chalcopyrite silver aluminum disulfide (I$\bar{4}$2d) by r2SCAN → cell volume per atom 21.2 Å³/atom; vs expt.: volume 20.80 Å³/atom (diffraction)
alpha-NaFeO2-type KBiSe$_{2}$ by r2SCAN+rVV10 → total magnetic moment per atom 0.00 μB per atom
Zn2VN3 (Cmc21) by r2SCAN → cell volume per atom 11.5 Å³/atom
Ca$_{2}$PI (R$\bar{3}$m) by an optimally tuned hybrid (PBE-based, with a spin-orbit correction) → calculated E$_{g}$^dir − E$_{g}$ (optimally tuned hybrid) 0.37 eV
Ag$_{2}$SiS$_{3}$ (Cmc2$_{1}$) by DD-r2SCANH with spin-orbit coupling → lowest direct band-to-band transition energy minus band gap in DD-r2SCANH 0.41 eV
chalcopyrite silver gallium diselenide by HSE06 → calculated minimum vertical gap between the valence and conduction bands 1.40 eV; vs expt.: band gap 1.83 eV
Ca2AsBr (R-3m) by r2SCAN+rVV10 → elastic shear modulus 23.4 GPa, tensile modulus 58 GPa
chalcopyrite CuAlSe2 (I-42d) by r2SCAN → E$_{form}$ -0.75 eV/atom
BaAg$_{2}$Sn$_{2}$ (I4/mmm) by r2SCAN → elastic shear modulus 19 GPa, tensile modulus 50 GPa
MgIn2S4 (I-42m) by r2SCAN → ε$_{∞}$ (r2SCAN) 4.88
defect stannite ZnGa2Se4 (I-42m) by r2SCAN → ε$_{∞}$ (r2SCAN) 6.84
vacancy-ordered double perovskite rubidium hexabromotitanate(IV) by an optimally tuned hybrid (PBE-based) → tuned short-range exact-exchange mixing parameter 41.9 %, WF spread Ω for the orbital used to tune the hybrid 1.85 Å²
CuGa$_{2}$Te$_{3}$I (Cm) by r2SCAN+rVV10 → density 5.59 g/cm3, decomposition energy (negative if stable) 23 meV per atom, cohesive energy 3.11 eV/atom
potassium hexabromotitanate (Fm$\bar{3}$m) by r2SCAN+rVV10 → E$_{form}$ -1.66 eV/atom; vs expt.: K2TiBr6 (phase not stated): formation enthalpy -1493 kJ/mol, or -1.719 eV/atom
inverse Heusler Mn2CoSi (F-43m) by r2SCAN → cell volume per atom 11.2 Å³/atom
LaRh$_{5}$Si$_{2}$ (I4/mmm) by r2SCAN → cell volume per atom 15.1 Å³/atom